Calculated properties

SnGe3Si2N8 (Imm2), (001) in-plane biaxial strain of -1%; HSE06@PBE; computed band gap E_g 3.5 eV
Sn2ZrTiO6 (P4mm), at 4 GPa; DFT (PBE); volume change -5.463 %
VO2 (I4_1/amd), fixed HfO2 cell; RPBE; largest local spin magnetic moment μ_spin 1.257 Bohr magnetons
ordered Si0.5Ge0.5 (I-4m2); GFN1-xTB (tight binding) (remark: without LO-TO splitting); highest optical phonon frequency at Γ 433 cm-1 [experimental value: Si0.5Ge0.5 (diamond-type random alloy, Fd-3m): highest zone-centre phonon = 490 cm⁻¹ (film, 300 K, Raman scattering)]
ordered NiSi0.25Ge0.75 (Pm), (100) in-plane biaxial strain of -2.4%; MACE-MPA-0 (machine-learned potential); strain energy 7.551 meV atom⁻¹; mean in-plane stress σ_∥ (positive = tensile) -3.845 GPa
Bi (P4/nmm); DFT (PBE); mass density 9.867 g/cc; mean distance to the closest neighbouring atom 3.267 Å; length of lattice vector a 4.640 Å; lattice parameter c 3.267 Å; shortest interatomic distance involving Bi 3.267 Å [experimental value: Bi (R-3m): density = 9.78 g/cm³]
Ti2Fe4SnC (P4/mmm); SevenNet-l3i5 (machine-learned potential) (remark: doubtful: it relaxed to a cell whose proportions differ from the given one's by over 8%); volume per atom 12 Å³/atom
NiAs-type NiBi; DFT (PBEsol); volume per atom 19 Å³/atom
ordered Zr0.25Ti0.75Si2 (Amm2), ε = +1.5% along [100], all other strain components zero; r2SCAN meta-GGA; strain energy 3.229 meV atom⁻¹; uniaxial normal stress (compression negative) 4.528 GPa
L12 HfRh3, under 4 GPa; SCAN; DOS within ~0.2 eV of E_F 0.746 states/eV per atom; mean carrier speed at the Fermi energy 4.844 10⁵ m/s
PtSnS2Se2 (P3m1); PBE+D3(BJ); volume per atom 21 Å³/atom
HfSi3O8 (R3m); DFT-LDA; formation energy per atom -3.2 eV per atom
zinc-blende CdS (F-43m); PET-OMAD-S (machine-learned potential); volume per atom 25 Å³/atom [experimental value: volume = 24.81 Å³/atom (diffraction)]
KAg2Cl3 (Immm), fixed KNa2Cl3 cell; DFT (PBEsol); lowest optical phonon frequency at Γ (imaginary shown as negative) -96.16 cm-1
SnSi5C2Ge4 (Pm); PW91 (remark: doubtful); DOS within ~0.4 eV of E_F 0.208 states/eV per atom
TlRbAu2O4 (Amm2), fixed CsRbAu2O4 cell; HSE06@PBE; computed band gap E_g 3.0 eV
Fe2Pt3Ni3 (P4mm); DFT (PBE); magnetic moment per atom 1.2 μ_B/atom
Rb2PtH6 (Fm-3m); vdW-DF; bulk modulus K 14 GPa
CsBa2Co2F9 (R3m); PBE+U; largest local spin magnetic moment μ_spin 2.780 Bohr magnetons
ordered W0.5Mo0.5S2, 2D sheet, ε_xx = +2%, other strain components zero, x ∥ shortest lattice vector; GFN1-xTB (tight binding); strain energy 3.645 meV atom⁻¹; uniaxial stress (tension positive) 1.873 N/m
LaYSc2O6 (P-3m1); MACE-MPA-0 (machine-learned potential); elastic stiffness coefficient c44 78.71 GPa; Poisson's ratio (Hill) 0.310; polycrystalline P-wave velocity 6.884 km s⁻¹; aggregate shear-wave velocity V_S 3.614 km s⁻¹; Debye temperature derived from elastic moduli 493.1 K
Al4AsSb2P (Pm); DFT (PBE); volume per atom 26 Å³/atom
tetragonal PbTiO3, +1.6% uniaxial strain parallel to [001]; SCAN (remark: doubtful: it relaxed to a cell whose proportions differ from the given one's by over 8%); lowest optical phonon frequency at Γ (imaginary shown as negative) 96.58 cm-1
CaZrO3 (P4mm); GW (G0W0 from PBE); computed band gap E_g 5.0 eV
W2MoTe2SSe3, 2D sheet; HSE06@PBE (remark: doubtful); ionisation energy 5.1 eV
TiMoCo3Al3 (R-3m); r2SCAN meta-GGA; DOS within ~0.2 eV of E_F 0.677 states/eV per atom; spin polarization near E_F -25.80 %; largest local spin magnetic moment μ_spin 1.636 Bohr magnetons
CuInSn (P3m1); DFT (PBE); computed band gap E_g 0.0 eV
CaMgH4 (P2_1/m), (010) biaxial strain, ε_∥ = -2.25%, ε_⊥ = 0; DFT (PBE); strain energy 3.611 meV atom⁻¹; mean in-plane stress σ_∥ (positive = tensile) -2.250 GPa
Mg2Cd3Hg3Te8 (P222); GLLB-SC; hole effective mass m_h* harmonically averaged over directions 0.192 m_0
Na2MnV2O7 (P-42_1m); r2SCAN meta-GGA; largest local spin magnetic moment μ_spin 4.420 Bohr magnetons
CaLaCr2O6 (Pc); r2SCAN meta-GGA; largest local spin magnetic moment μ_spin 2.690 Bohr magnetons
Sr4Ga2PN (Amm2); r2SCAN meta-GGA; mass density 3.885 g/cc; mean distance to the closest neighbouring atom 2.777 Å; length of lattice vector a 5.266 Å; b-axis length 4.039 Å; lattice parameter c 21.50 Å; average distance from the Ga site to its 2 nearest neighbors 2.919 Å